Calculations on Hf3Zr3AgSb2 (P-62m) with r2SCAN yield a D(E) averaged from about 0.2 eV below to about 0.2 eV above E_F of 0.608 states/eV per atom. With PBEsol, we obtain for rhombohedral Sr₂PtCd (R3m, #160) a mean atomic volume of 34.8 Å^3/atom. Calculations on orthorhombic Cu₂ZnGeSTe₃ (Amm2, #38) (under 1.5 GPa) with WC yield a calculated VBM–CBM gap of 0.00 eV. With HSE06+D3, we obtain for N (C2/m) (at 0.5 GPa) a largest N–ligand distance in the first coordination shell of 1.102 Å and a ΔV/V_0 of -8.512 %. With OFR2, we obtain for NbCo4Ag5 (P4/mmm) (remark: doubtful: it includes the strain energy of another functional's geometry) a formation energy of 0.42 eV per atom. Calculations on monoclinic V₆Fe₁₁B₅ (C2/m, #12) with PBE yield a calculated gap between occupied and unoccupied bands at the sampled k-points (may overestimate the band gap, reported as 0 below 0.1 eV) of 0.00 eV. With PBEsol, we obtain for tetragonal Mg₂HgS₂Te (I4̄m2, #119) (lattice parameters set to Cd₂HgS₂Te values) an average nearest-neighbour interatomic distance of 2.576 Å and an average Mg-site bond length (4 nearest neighbors) of 2.650 Å. Calculations on Fe3B2 (P4/mbm) (at 3 GPa) with PBEsol yield a D(E) averaged from about 0.2 eV below to about 0.2 eV above E_F of 0.827 states/eV per atom, a spin polarization P close to the Fermi level of -26.11 %, a highest spin moment of any atom of 1.783 μ_B, a MCA energy (positive for easy-axis anisotropy) of -0.018 meV/atom, a magnetocrystalline anisotropy energy per unit volume (positive values favor an easy axis) of -0.353 MJ/m³ and an orbital part of the moment on the most strongly magnetic element of 0.035 μ_B. Calculations on monoclinic C₄H₃N₃ (Pc, #7) (under 6 GPa) with HSE06+D3(BJ) (remark: without LO-TO splitting) yield a highest optical phonon frequency at Γ of 3332 cm-1. With PBEsol, we obtain for Ir2Ni4Sn2C (P4/mmm) a D(E) averaged from about 0.2 eV below to about 0.2 eV above E_F of 0.643 states/eV per atom. With HSE06, we obtain for triclinic Cu₂ZnSnO₄ (P1̄, #2) (chemically ordered, P1̄) a D_calc of 6.187 g/cm3, an average nearest-neighbour interatomic distance of 1.902 Å, a length of lattice vector a of 6.365 Å, a b-axis length of 7.535 Å and a lattice parameter c of 7.533 Å. With PET-OMAD-S (machine-learned potential), we obtain for orthorhombic CaIrPb₂ (Cmcm, #63) a mean atomic volume of 23.8 Å^3/atom. With B3LYP, we obtain for monoclinic InSbF₆ (C2/m, #12) (remark: doubtful: the cell may not be fully relaxed) a calculated VBM–CBM gap of 4.57 eV. With PET-MAD-S 1.6 (machine-learned potential), we obtain for tetragonal LaRhAl₄Si₂ (P4/mmm, #123) a lowest optical-branch frequency at the BZ center (negative for an imaginary mode) of 63.67 cm-1. With PBEsol, we obtain for GeZrO3 (R3m) (remark: doubtful: two programs disagree under PBEsol; without LO-TO splitting) a highest optical phonon frequency at Γ of 642 cm-1. With PET-OMat-S (machine-learned potential), we obtain for orthorhombic SnCd₃SeTe₃ (Amm2, #38) ([100]–[010] shear strain: +4.5%) an elastic strain energy of 2.135 meV/atom and a τ_shear of 0.443 GPa. Calculations on monoclinic Mg₃Y₂Co₂ (C2/m, #12) with PBEsol+SOC yield a D(E) averaged from about 0.2 eV below to about 0.2 eV above E_F of 0.770 states/eV per atom. Calculations on Pt4GeTe5 (R-3m) (-1.2% biaxial strain in the (11-20) plane) with PET-OMat-S (machine-learned potential) yield a mean atomic volume of 22.3 Å^3/atom. With PBEsol, we obtain for MnP-type NiSi ([001]–[010] shear strain: +2.25%) a D(E) averaged from about 0.2 eV below to about 0.2 eV above E_F of 0.265 states/eV per atom, an elastic strain energy of 2.189 meV/atom and a τ_shear of 2.622 GPa. With PBEsol, we obtain for orthorhombic InS a calculated VBM–CBM gap of 0.82 eV. Experiment gives it a band gap of 2.11 eV (orthorhombic, single crystal, 10 K, optical absorption). Calculations on C18H24N2O4 (P-1) with HSE06+D3 yield a calculated VBM–CBM gap of 1.68 eV. Calculations on cubic BeHg₃S₄ (P4̄3m, #215) with TPSS yield an average electron effective mass of 0.09 m0. Calculations on TiNbW2Al12 (Pmmm) with HSE06 yield a D(E) averaged from about 0.4 eV below to about 0.4 eV above E_F of 0.245 states/eV per atom. With r2SCAN, we obtain for tetragonal CaMoMnP₂ (I4̄m2, #119) (remark: doubtful: it relaxed to a cell whose proportions differ from the given one's by over 8%) a formation energy of -0.79 eV per atom.